Calculated properties

HSE06@PBE gives monoclinic ZrO2 (P21/c) a computed minimum direct band gap of 5.622 eV. When ZrO2 (P21/c) is measured, the smallest direct gap is 5.3 eV (monoclinic, electron energy loss spectroscopy).

PBE predicts that a two-dimensional crystal of BiSbSe2Te (R3m) (3 layers) has a computed minimum direct band gap of 0.477 eV. In the lab, bulk BiSbSe2Te (tetradymite solid solution, R-3m) shows a band gap of 0.3 eV (77 K, scanning tunneling spectroscopy).

LDA predicts that the (010) face of Bi4S3Te3 (Cm) (6.3 Å film) (remark: doubtful: the cell's symmetry or starting geometry may have kept it from a lower structure) has a computed minimum direct band gap of 0.644 eV. As measured, bulk Bi2Te1.5S1.5 (alloy, R-3m) has a band gap of 0.2 eV (ARPES at 10-80 K).

PBE gives the (110) face of zincblende ZnSe (11.8 Å film) a computed minimum direct band gap of 1.882 eV. Experiment gives bulk ZnSe (zincblende, F-43m) a band gap of 2.82 eV (0 K).

HSE06 gives InScLi2O4 (I-4m2) a computed minimum direct band gap of 5.047 eV.

HSE06@PBE gives the (11-20) surface of SnGeSeTe (R3m) (4.2 Å film) a computed minimum direct band gap of 1.353 eV.

HSE03 predicts that the (11-20) surface of TiSiC2 (P3m1) (9.7 Å film) has a computed minimum direct band gap of 1.510 eV.

LDA predicts that a sheet of SbVC2 (R3m) (1 layer) has a computed minimum direct band gap of 1.439 eV.

HSE06 gives a two-dimensional crystal of Sc2Ge2Se5 (P-3m1) (2 layers) a computed minimum direct band gap of 1.278 eV.

HSE06 gives the (11-20) surface of Mg3STe2 (P-3m1) (4.0 Å film) a computed minimum direct band gap of 2.446 eV.

optB88-vdW predicts that CuCl (P42/ncm) has a computed minimum direct band gap of 2.195 eV. Experimentally, CuCl (F-43m) has a band gap of 3.39 eV (2 K).

PBE0@PBE gives the (001) surface of orthorhombic BaBr2 (Pnma) (4.9 Å film) a computed minimum direct band gap of 7.037 eV.

HSE06 predicts that a sheet of Ge4H has a computed minimum direct band gap of 0.767 eV.

optB86b-vdW gives the (001) face of tetragonal scheelite VBiO4 (5.8 Å film) a computed minimum direct band gap of 2.722 eV.

HSE06@PBE predicts that the (010) face of Ge2N2O (Cmc21) (5.8 Å film) has a computed minimum direct band gap of 2.599 eV.

HSE06@PBE predicts that the (11-20) face of GaInN2 (P3m1) (5.0 Å film) has a computed minimum direct band gap of 1.625 eV. Experimentally, In0.5Ga0.5N (alloy, wurtzite, P63mc) has a band gap of 1.75 eV (film, 295 K, optical absorption).

PBE0@PBE predicts that the (010) face of ZnCdF4 (Cmmm) (14.0 Å film) has a computed minimum direct band gap of 5.989 eV.

LDA gives a two-dimensional crystal of SnGeSe2 (Pmc21) (1 layer) a computed minimum direct band gap of 1.112 eV.

HSE06@PBE predicts that CdGeO3 (R-3c) has a computed minimum direct band gap of 2.744 eV.

PBEsol predicts that the (0001) face of Sc2O3 (R-3c) (9.4 Å film) has a computed minimum direct band gap of 4.189 eV. In the lab, bulk Sc2O3 (Ia-3) shows a band gap of 6.3 eV.

revPBE+D3(BJ) predicts that a two-dimensional crystal of 4H-SnS2 (3 layers) has a computed minimum direct band gap of 1.495 eV. Experimentally, bulk SnS2 (CdI2 type (C6), P-3m1) has a smallest direct gap of 2.88 eV (direct transition, optical absorption).

r2SCAN+D3(BJ) gives SnSiO4 (I-4) a computed minimum direct band gap of 4.005 eV.

HSE06@PBE predicts that the (010) face of AlGaY2N4 (Cm) (7.0 Å film) has a computed minimum direct band gap of 2.581 eV.

HSE06@PBE gives the (100) face of Al6P3Sb2As (C2) (18.4 Å film) a computed minimum direct band gap of 1.365 eV.